Simulation summary

DFT (PBEsol) predicts that La₃Ti₂N₃O₄ in I4̄m2, no. 119 (biaxially strained by -3% in the (001) plane) has an electron effective mass of 0.39 m_e.
DFT (PBEsol) gives PbSrRu2O6 in Fm-3m (at 3 GPa) (remark: doubtful: the k-mesh, or the interpolation on it, may be too coarse) a density of states within about 0.2 eV of the Fermi level of 0.508 states/eV per atom and a largest spin moment on one atom of 1.110 μB.
DFT (PBE) gives Co₂VSi₆ in P3̄m1, no. 164 a volume of 13.7 Å³/atom.
SevenNet-0 (machine-learned potential) predicts that VIr2TaO8 in Cmm2 has a shear modulus (Hill average) of 58.84 GPa, a Young's modulus (Hill average) of 161.9 GPa, a Poisson's ratio (Hill average) of 0.376, a longitudinal speed of sound in a polycrystal of 5.687 km/s, a transverse speed of sound in a polycrystal of 2.534 km/s and an elastic Debye temperature of 380.0 K.
r2SCAN+rVV10 predicts that Ag₂In₂SeTe₃ in Pm, no. 6 (Pm-type order, 58% pairs of dissimilar atoms) (remark: doubtful: it includes the strain energy of another functional's geometry) has an energy relative to the C2 order of 35.15 meV/atom.
RPBE gives Mg2CdZnSe4 in P4/mmm a calculated band gap of 0.00 eV.
EAM (force field) gives Fe₆Co₅Ni in Cmmm, no. 65 a shear modulus (Hill average) of 63.66 GPa, a Young's modulus (Hill average) of 170.6 GPa, a Poisson's ratio (Hill average) of 0.340, a longitudinal speed of sound in a polycrystal of 5.599 km/s, a transverse speed of sound in a polycrystal of 2.760 km/s and an elastic Debye temperature of 409.9 K.
DFT (PBEsol) predicts that B1 SrTe (under biaxial strain of +3% in the (001) plane, other dimensions fixed) has a hole mass (harmonic mean over directions) of 0.340 m_e, an energy relative to the unstrained cell of 17.21 meV/atom and a mean in-plane stress, positive in tension of 2.374 GPa.
SevenNet-0 (machine-learned potential) gives TiNiCu₂Al₈ in P422, no. 89 (remark: doubtful: it relaxed to a cell whose proportions differ from the given one's by over 8%) a lowest optical phonon at the zone centre (negative if imaginary) of -34.87 cm⁻¹.
When unstrained Ta2O5 (Amm2) is measured, the band gap is 4.0 eV (powder, diffuse reflectance). SCAN predicts that Ta₂O₅ in Cmmm, no. 65 (biaxially strained by +1.5% in the (001) plane) has a calculated band gap of 2.49 eV.
BLYP predicts that K₂PbCuCl₆ in Fm3̄m, no. 225 (with the lattice vectors of K₂PbCuBr₆) (remark: doubtful) has a density of states within about 0.2 eV of the Fermi level of 0.354 states/eV per atom.
SCAN gives CsKMnH6 in F-43m a magnetic moment of 0.33 μB/atom.
rigid-ion Morse (force field) predicts that Zn₂SnGeO₆ in R3, no. 146 has a volume of 10.2 Å³/atom.
PET-MAD-S 1.6 (machine-learned potential) predicts that Ta₆NbC₇ in R3̄m, no. 166 (biaxially strained by +1% in the (0001) plane) has a volume of 11.2 Å³/atom.
HSE06 hybrid DFT gives MgCr₄Se₈ in R3m, no. 160 a magnetic moment of 0.79 μB/atom.
PBE+D3(BJ) predicts that Bi₄OSe₄Te in Cm, no. 8 (remark: doubtful: the gap is so narrow that the bands may be inverted) has an electron effective mass of 0.24 m_e.
HSEsol+SOC predicts that ScGaN₂ in R3̄m, no. 166 has a calculated band gap of 2.58 eV.
DFT-LDA gives YGa2N3 in P3m1 an electron effective mass of 0.17 m_e.
As measured, MoN (phase not stated) has a formation enthalpy of -70 kJ/mol, or -0.363 eV/atom. DFT (PBE) predicts that delta-MoN in P6₃mc, no. 186 (remark: doubtful: it includes the strain energy of another functional's geometry) has a formation energy of -0.64 eV/atom.
RPBE gives Zn₃As₂ in Pn3̄m, no. 224 (at 1.5 GPa) (remark: doubtful) a density of states within about 0.2 eV of the Fermi level of 0.130 states/eV per atom.
PBE+U gives Na3LiFe4O8 in C2/m a lattice constant a of 10.58 Å, a lattice constant b of 6.077 Å, a lattice constant c of 6.370 Å and a β of the conventional cell of 123.6 °.
PBE+D3(BJ) predicts that InGa3Te2Se2 in P3m1 has a formation energy of -0.37 eV/atom.
HSE03 predicts that Li₂CoRhO₄ in C2/m, no. 12 (biaxially strained by -1.5% in the (100) plane) (remark: doubtful: it includes the strain energy of another functional's geometry) has an energy relative to the unstrained cell of -5.308 meV/atom.
Measurements on TiO2 (P42/mnm) find a volume of 10.39 Å³/atom (300 K, diffraction). CHGNet 0.3.0 (machine-learned potential) predicts that TiO₂ in C2, no. 5 has a volume of 25.4 Å³/atom.